| Formula | Case | Functional | V/N [Å³ per atom] | experimental value |
|---|---|---|---|---|
| akimotoite (magnesium metasilicate) | under uniaxial strain of +1% in the [0001] direction | PBEsol | 9 | unstrained MgSiO3 (R-3): volume = 8.75 Å³/atom (diffraction) |